Simulation summary

Formula, Space group, System, Theory, Remark, Result, measured
BaF4Mn, "Cmc2_1, orthorhombic", no spin, r2SCAN meta-GGA, -, energy referenced to the solution from a ferromagnetic initial guess 3495 meV per Mn atom, -
TaNbN2, P-6m2, P-6m2 order with 25% unlike pairs, GGA-PBEsol, -, V/N 10.7 Å³ per atom, -
ordered Mg0.5Zn0.5O, "P3m1, trigonal", +1% uniaxial strain along [0001], HSE06@PBE, -, calculated smallest direct gap 3.368 eV, "Mg0.5Zn0.5O (alloy, P63mc): band gap = 4.5 eV (film)"
GaGeS8Sb3Sn, "Pm, monoclinic", -, DFT-LDA, doubtful: it includes the strain energy of another functional's geometry, ΔHf -0.29 eV per atom, -
Ga2InN3, "I-4m2, tetragonal", +2% biaxial strain in the (001) plane, r2SCAN meta-GGA, -, lowest Γ-point phonon frequency excluding acoustic modes (imaginary reported as negative) 125.9 cm-1, -
HfO6Sr2Zr, "Pmm2, orthorhombic", -, GGA-PBE, -, CBM effective mass 0.58 m_e, -
NbW, R-3m, -, rSCAN, -, N(E) within ~0.2 eV of EF 1.030 states/eV per atom, -
BiClTe, "P6_3mc, hexagonal", -, r2SCAN+D3(BJ), -, V/N 33.0 Å³ per atom, -
CrO8Ru2Ti, "P2/m, monoclinic", on the lattice of WTiRu2O8, GGA-PBEsol, doubtful, avg. NN distance rNN 1.939 Å; average of the 6 shortest interatomic distances from the Cr site 1.915 Å, -
ordered Hg0.25Mg0.75S, "Cm, monoclinic", -, SevenNet-0 (machine-learned potential), -, bulk modulus 52 GPa, -
CoLu4Ni2, "P-3, trigonal", -, GGA-PBE, -, V/N 20.0 Å³ per atom, -
Li2MgPb, P63/mmc, -, r2SCAN meta-GGA, -, V/N 22.4 Å³ per atom, Li2MgPb (Fm-3m): volume = 19.49 Å³/atom (diffraction)